Computed values

crystal & space group & system & experiment & functional & result \\
\hline
thallium strontium bromide TlSrBr3 & Pnma & - & - & HSE06 & calculated smallest direct gap 3.96 eV \\
LiRb2PO4 & Cmc21 & - & - & HSE06 & calculated smallest direct gap 6.37 eV \\
sodium lead titanium oxide Na2PbTiO4 & P4/nmm & - & - & r2SCAN & calculated smallest direct gap 3.42 eV \\
IrTeI & P-3 & - & - & HSE06 & calculated smallest direct gap 1.22 eV \\
lithium chromium fluoride LiCr2F6 & C2/c & - & - & r2SCAN+U & calculated smallest direct gap 1.07 eV \\
Mg4Li2GeAs2 & P-3m1 & - & - & HSE06 & calculated smallest direct gap 1.67 eV \\
silver gold sulfide AgAuS2 & P42/mmc & - & - & HSE06 & calculated smallest direct gap 0.93 eV; crystallographic density D_x 6.90 g/cm^3 \\
titanium(IV) oxide & Fd-3m & ISPIN = 1 & TiO2 (anatase, I41/amd): smallest direct gap = 3.5 eV & r2SCAN+U & calculated smallest direct gap 2.43 eV \\
KMoO2(AsO4) & P-1 & - & - & r2SCAN+rVV10 & calculated smallest direct gap 3.67 eV \\
PbFCl-type strontium chloride fluoride & - & - & - & r2SCAN0 & calculated smallest direct gap 8.45 eV; crystallographic density D_x 4.01 g/cm^3; energy relative to competing phases -57 meV per atom \\
barium dihydroxide & Cc & - & - & r2SCAN+rVV10 & calculated smallest direct gap 5.25 eV \\
thallium mercury oxide Tl2HgO2 & C2/m & - & - & HSE06 & calculated smallest direct gap 2.12 eV \\
TcSBr & I-4m2 & - & - & HSE06 & calculated smallest direct gap 1.21 eV \\
Al2Li2SeSCl4 & Cc & - & - & HSE06 & calculated smallest direct gap 5.47 eV \\
Fe3O4F & Cc & - & - & r2SCAN & calculated smallest direct gap 1.38 eV \\
dipotassium hexafluororhenate & P-3m1 & - & - & r2SCAN+rVV10 & calculated smallest direct gap 2.65 eV \\
Sr2Se2O7 & P-1 & - & - & r2SCANh & calculated smallest direct gap 5.50 eV; crystallographic density D_x 4.36 g/cm^3; energy relative to competing phases 10 meV per atom \\
potassium magnesium aluminum fluoride KMgAlF6 & P4/nmm & - & - & HSE06 & calculated smallest direct gap 8.41 eV \\
thallium copper telluride TlCu3Te2 & C2/m & - & - & HSE06 & calculated smallest direct gap 0.79 eV \\
strontium hafnium oxide & P4mm & - & SrHfO3 (Pnma): band gap = 6.1 eV (film, spectroscopic ellipsometry); SrHfO3 (perovskite): density = 7.74 g/cm³ (from unit-cell volume) & PBE0 & calculated smallest direct gap 6.41 eV; crystallographic density D_x 7.45 g/cm^3; energy relative to competing phases 40 meV per atom \\
Co4Ge2P7S3 & P1 & - & - & r2SCAN & calculated smallest direct gap 0.43 eV \\
silver tetrathiotungstate & I-42m & - & - & r2SCANh & calculated smallest direct gap 2.45 eV; crystallographic density D_x 4.87 g/cm^3; energy relative to competing phases 69 meV per atom \\
Li5CuO4 & C2/m & - & - & r2SCANh & calculated smallest direct gap 2.68 eV; crystallographic density D_x 2.91 g/cm^3; energy relative to competing phases 10 meV per atom \\
BIBO (BIBO) & - & - & - & HSE06 & calculated smallest direct gap 5.73 eV \\